formula; space group; system; theory; remark; result; observed
C2SiTa; P3m1; -; DFT-PBEsol; doubtful; cell length c 16.30 Å; -
Nb5N6 (niobium nitride); P63/mcm; -1.5% biaxial strain in the (10-10) plane; DFT-PBE; -; "cell length c 10.25 Å; density ρ 7.554 g cm⁻³; avg. NN distance rNN 2.133 Å; d_min(N–first shell) 2.118 Å; longest N bond length in the first coordination shell 2.199 Å; out-of-plane strain normal to (10-10) 1.069 %"; unstrained Nb5N6 (P63/mcm): a = 5.193, c = 10.38 Å (diffraction)
ordered Rb0.5K0.5Cl; P4/mmm; +1.5% uniaxial strain along [100]; DFT-PBE; -; "cell length c 6.546 Å; density ρ 2.291 g cm⁻³; avg. NN distance rNN 3.273 Å; d_min(K–first shell) 3.273 Å; longest K bond length in the first coordination shell 3.290 Å; average transverse strain -0.454 %"; unstrained Rb0.5K0.5Cl (alloy, rock salt, Fm-3m): density = 2.434 g/cm³ (300 K, X-ray density)
Ta3Ti2V2C7 (tantalum titanium vanadium carbide); R-3m; +1.5% biaxial strain in the (11-20) plane; DFT-PBEsol; -; "cell length c 52.85 Å; density ρ 9.529 g cm⁻³; avg. NN distance rNN 2.153 Å; d_min(C–first shell) 2.109 Å; longest C bond length in the first coordination shell 2.220 Å; out-of-plane strain normal to (11-20) -0.805 %"; -
BiSb3Te6; R3m; +3% biaxial strain in the (010) plane; PBE+D3(BJ); -; "cell length c 61.64 Å; density ρ 6.677 g cm⁻³; avg. NN distance rNN 3.053 Å; d_min(Bi–first shell) 3.062 Å; longest Bi bond length in the first coordination shell 3.278 Å"; -
AlPO4; I-4; +1.2% uniaxial strain along [110]; DFT-PBEsol; -; "cell length c 7.398 Å; density ρ 2.116 g cm⁻³; avg. NN distance rNN 1.568 Å; d_min(O–first shell) 1.533 Å; longest O bond length in the first coordination shell 1.533 Å; average transverse strain -0.012 %"; unstrained AlPO4 (berlinite, P3121): density = 2.56 g/cm³
ordered GaP0.2Sb0.8; P4/mmm; at 6 GPa; DFT-r2SCAN; doubtful; "cell length c 16.23 Å; d_min(Sb–first shell) 2.990 Å"; -
AgCuO; Cmcm; -; DFT-PBEsol; doubtful; cell length c 5.797 Å; -
niobium phosphide (NbP); I41md; +1.5% biaxial strain in the (100) plane; DFT-PBEsol; -; "cell length c 11.45 Å; density ρ 6.513 g cm⁻³; avg. NN distance rNN 2.530 Å; d_min(Nb–first shell) 2.526 Å; longest Nb bond length in the first coordination shell 2.540 Å; out-of-plane strain normal to (100) -1.320 %"; "unstrained NbP (tetragonal, I41md): density = 6.5 g/cm³ (298 K); unstrained NbP (β, NbAs type, I41md): a = 3.334, c = 11.378 Å"
Ba2F2Mn2OSe2; I4/mmm; no spin; DFT-PBEsol; doubtful; cell length c 19.19 Å; Ba2F2Mn2OSe2 (I4/mmm): a = 4.276, c = 19.592 Å (powder, 295 K, X-ray Rietveld refinement)
HfZr2N3 (hafnium zirconium nitride); I4/mmm; +2% biaxial strain in the (100) plane; DFT-PBEsol; -; "cell length c 13.88 Å; density ρ 9.324 g cm⁻³; avg. NN distance rNN 2.267 Å; d_min(N–first shell) 2.258 Å; longest N bond length in the first coordination shell 2.351 Å; out-of-plane strain normal to (100) -1.308 %"; -
InAlO3 (indium aluminum oxide); R32; -3.6% biaxial strain in the (10-10) plane; DFT-PBE; -; "cell length c 13.28 Å; density ρ 6.023 g cm⁻³; avg. NN distance rNN 1.945 Å; d_min(Al–first shell) 1.876 Å; longest Al bond length in the first coordination shell 2.009 Å; out-of-plane strain normal to (10-10) 3.260 %"; -
ScLuTi2O6; P-3m1; +0.8% biaxial strain in the (10-10) plane; DFT-PBE; -; "cell length c 12.24 Å; density ρ 5.616 g cm⁻³; avg. NN distance rNN 2.036 Å; d_min(O–first shell) 1.950 Å; longest O bond length in the first coordination shell 2.226 Å; out-of-plane strain normal to (10-10) -0.687 %"; -
ordered Ge0.25Si0.75; P-4m2; +2% biaxial strain in the (100) plane; DFT-PBEsol; -; "cell length c 5.589 Å; density ρ 3.065 g cm⁻³; avg. NN distance rNN 2.385 Å; d_min(Si–first shell) 2.370 Å; longest Si bond length in the first coordination shell 2.427 Å; out-of-plane strain normal to (100) -0.891 %"; -
silver (Ag); R-3m; +3% uniaxial strain along [1-100]; DFT-r2SCAN; -; "cell length c 21.36 Å; density ρ 10.25 g cm⁻³; avg. NN distance rNN 2.859 Å; d_min(Ag–first shell) 2.859 Å; longest Ag bond length in the first coordination shell 2.946 Å; average transverse strain -1.030 %"; unstrained Ag (Fm-3m): density = 10.492 g/cm³ (polycrystal, 293 K, vacuum-distilled)
CaZn2P2; P-3m1; +3% biaxial strain in the (10-10) plane; DFT-PBEsol; -; "cell length c 6.937 Å; density ρ 3.990 g cm⁻³; avg. NN distance rNN 2.508 Å; d_min(P–first shell) 2.403 Å; longest P bond length in the first coordination shell 2.542 Å; out-of-plane strain normal to (10-10) -1.442 %"; unstrained CaZn2P2 (trigonal P-3m1 Zintl phase): a = 4.038, c = 6.836 Å (powder X-ray diffraction refinement)
TlInN2 (thallium indium nitride); P3m1; +2% biaxial strain in the (10-10) plane; DFT-PBEsol; -; "cell length c 11.90 Å; density ρ 8.657 g cm⁻³; avg. NN distance rNN 2.198 Å; d_min(N–first shell) 2.175 Å; longest N bond length in the first coordination shell 2.278 Å; out-of-plane strain normal to (10-10) -1.851 %"; -
K2NiF4-type HfO4Sr2; -; +1% uniaxial strain along [100]; DFT-PBE; -; "cell length c 12.79 Å; density ρ 6.348 g cm⁻³; avg. NN distance rNN 2.173 Å; d_min(O–first shell) 2.055 Å; longest O bond length in the first coordination shell 2.098 Å; average transverse strain -0.186 %"; -
BiCoS3; P4mm; -; DFT-PBEsol; doubtful; cell length c 5.878 Å; -
intermetallic TaNi2; I4/mmm; +0.75% biaxial strain in the (100) plane; DFT-PBE; -; "cell length c 7.950 Å; density ρ 12.39 g cm⁻³; avg. NN distance rNN 2.602 Å; d_min(Ta–first shell) 2.602 Å; longest Ta bond length in the first coordination shell 2.655 Å; out-of-plane strain normal to (100) -1.002 %"; unstrained TaNi2 (I4/mmm): a = 3.154, c = 7.905 Å (diffraction)
AuGaSe2 (gold gallium selenide); P3m1; at 2 GPa; DFT-PBE; doubtful; cell length c 6.679 Å; -
Pd5TlAs; P4/mmm; -1% uniaxial strain along [100]; DFT-r2SCAN; -; "cell length c 7.134 Å; density ρ 11.64 g cm⁻³; avg. NN distance rNN 2.596 Å; d_min(Pd–first shell) 2.487 Å; longest Pd bond length in the first coordination shell 2.918 Å; average transverse strain 0.418 %"; unstrained Pd5TlAs (P4/mmm): a = 4.001, c = 7.043 Å (powder XRD)
intermetallic Mn2CoNi; P4/mmm; -; DFT-PBE; doubtful; cell length c 5.765 Å; -
YSc2InN4 (yttrium scandium indium nitride); I4/mmm; +1.5% uniaxial strain along [100]; DFT-PBEsol; -; "cell length c 9.174 Å; density ρ 5.806 g cm⁻³; avg. NN distance rNN 2.292 Å; d_min(Sc–first shell) 2.292 Å; longest Sc bond length in the first coordination shell 2.355 Å; average transverse strain -0.345 %"; -
silicon carbide (SiC); P3m1; +1.5% biaxial strain in the (10-10) plane; DFT-PBE; -; "cell length c 12.87 Å; density ρ 3.078 g cm⁻³; avg. NN distance rNN 1.903 Å; d_min(Si–first shell) 1.902 Å; longest Si bond length in the first coordination shell 1.931 Å; out-of-plane strain normal to (10-10) -0.472 %"; unstrained SiC (α, P63mc): density = 3.2 g/cm³ (ceramic, sintered)
β-quartz silica; -; -0.5% uniaxial strain along [11-20]; DFT-r2SCAN; -; "cell length c 5.559 Å; density ρ 2.437 g cm⁻³; avg. NN distance rNN 1.608 Å; d_min(Si–first shell) 1.607 Å; longest Si bond length in the first coordination shell 1.608 Å; average transverse strain 0.162 %"; "unstrained SiO2 (high quartz (hexagonal), P6222): a = 5.01, c = 5.47 Å (high-temperature form); unstrained SiO2 (β-quartz, P6222): density = 2.53 g/cm³ (high-temperature form)"
chalcopyrite lithium indium diselenide; -; -; DFT-PBEsol; doubtful; cell length c 11.67 Å; a = 5.807, c = 11.81 Å (powder)
AgY2Ge2 (silver yttrium germanide); P4/mbm; +2% biaxial strain in the (100) plane; DFT-PBE; -; "cell length c 4.360 Å; density ρ 6.399 g cm⁻³; avg. NN distance rNN 2.768 Å; d_min(Ag–first shell) 2.772 Å; longest Ag bond length in the first coordination shell 2.872 Å; out-of-plane strain normal to (100) -1.648 %"; -
titanium dioxide (TiO2); P6222; +1% biaxial strain in the (10-10) plane; DFT-PBE; -; "cell length c 6.387 Å; density ρ 2.178 g cm⁻³; avg. NN distance rNN 1.824 Å; d_min(O–first shell) 1.823 Å; longest O bond length in the first coordination shell 1.828 Å; out-of-plane strain normal to (10-10) -1.301 %"; unstrained TiO2 (rutile, P42/mnm): density = 4.2 g/cm³ (293 K)
BaSr2Ru3O9; P4/mmm; +0.5% biaxial strain in the (100) plane; DFT-PBEsol; -; "cell length c 11.89 Å; density ρ 6.856 g cm⁻³; avg. NN distance rNN 2.125 Å; d_min(Sr–first shell) 2.739 Å; longest Sr bond length in the first coordination shell 2.783 Å; out-of-plane strain normal to (100) -0.317 %"; -
BaSrIrO4 (barium strontium iridium oxide); I4mm; -4.5% uniaxial strain along [100]; DFT-PBE; -; "cell length c 13.30 Å; density ρ 7.663 g cm⁻³; avg. NN distance rNN 2.179 Å; d_min(Ba–first shell) 2.591 Å; longest Ba bond length in the first coordination shell 2.949 Å; average transverse strain 1.755 %"; -
ordered HgS0.8Te0.2; I-4m2; +2% biaxial strain in the (100) plane; DFT-r2SCAN; -; "cell length c 30.58 Å; density ρ 7.346 g cm⁻³; avg. NN distance rNN 2.624 Å; d_min(S–first shell) 2.596 Å; longest S bond length in the first coordination shell 2.614 Å; out-of-plane strain normal to (100) -1.994 %"; -